First-principles data

Calculations on orthorhombic rubidium silver vanadium sulfide Rb2AgVS4 [Fddd, No. 70] (at the r2SCAN+rVV10 geometry) with QSGW yield a theoretical least direct gap of 3.14 eV. With rev-vdW-DF2, we obtain for half-Heusler BiPtLu a volume of 24 Å³/atom. With HSE06+D3, we obtain for dimorphite (As4S3) a theoretical band gap of 2.5 eV. As measured, P4S3 (Pnma) has a = 10.456, b = 9.548, c = 13.625 Å (diffraction, on the paper's own axes). With vdW-DF2, we obtain for alpha-P4S3 [Pnma, No. 62] a lattice constant a of 11.021 Å, a lattice constant b of 10.022 Å and a lattice constant c of 14.080 Å.